r2SCAN meta-GGA gives HfTi₅Mn₄ (P4/mmm, #123) a nearest neighbours (Ti–Mn) of 2.57 Å and a nearest neighbours (Hf–Ti) of 3.02 Å.

r2SCAN+rVV10 gives SrLa₂Se₃ (Immm, #71) an absorption of a small sphere in water (400 to 700 nm) of 18 μm²/μm³ and an absorption of a small sphere in water (700 to 1350 nm) of 29 μm²/μm³.

r2SCAN meta-GGA gives YRhPO (P4/nmm, #129) an electrons per atom (filled shells, Y 4d) of 1.4, a band centre from the Fermi level (filled shells, Y 4d) of -4.88 eV, an electrons per atom (filled shells, Rh 4d) of 8.1, a band centre from the Fermi level (filled shells, Rh 4d) of -3.97 eV, an electrons per atom (filled shells, P 3p) of 3.5 and a band centre from the Fermi level (filled shells, P 3p) of -4.83 eV.

r2SCAN meta-GGA gives La2CuRhO6 (R-3) an electron effective mass of 4.40 m_e.

r2SCAN meta-GGA gives Rb₆CdO₄ (P6₃mc, #186) a mean Bader charge (Rb) of 0.78 e, a mean Bader charge (Cd) of 1.01 e and a mean Bader charge (O) of -1.42 e.

r2SCAN meta-GGA gives HfBe5 (P6/mmm) an interband ε2 (0.5 eV) of 43, an interband ε2 (0.75 eV) of 32, an interband ε2 (1 eV) of 26, an interband ε2 (1.25 eV) of 22, an interband ε2 (1.5 eV) of 20 and an interband ε2 (2 eV) of 19.

r2SCAN meta-GGA predicts that CaNi₂Cu₃ (P6/mmm, #191) has a formation energy of -0.08 eV/atom.

r2SCAN meta-GGA predicts that Hf₂Ti₃N₄ (P3̄m1, #164) has a states at the Fermi level of 0.37 per eV per atom.

r2SCAN meta-GGA predicts that BaCu₂(AsO₄)₂ (P2₁/c, #14) has an electrons per atom (filled shells, As 4p) of 1.2, a band centre from the valence band top (filled shells, As 4p) of -5.43 eV, an electrons per atom (filled shells, O 2p) of 5.1 and a band centre from the valence band top (filled shells, O 2p) of -3.23 eV.

r2SCAN meta-GGA gives KSr₂TaO₅ (Immm, #71) an electron effective mass of 2.20 m_e.

In the lab, Li3VO4 (Pmn21) shows an optical gap of 3.87 eV (single crystal, UV-visible transmission edge). HSE06 hybrid DFT gives βII-Li₃VO₄ a calculated least direct gap of 5.81 eV and a calculated band gap with spin-orbit coupling of 5.74 eV.

r2SCAN+rVV10 predicts that C₈H₁₆Au₂N₈Pt (P1̄, #2) has a mean Bader charge (Pt) of 0.71 e, a mean Bader charge (Au) of 0.30 e, a mean Bader charge (C) of 0.58 e, a mean Bader charge (N) of -1.25 e and a mean Bader charge (H) of 0.26 e.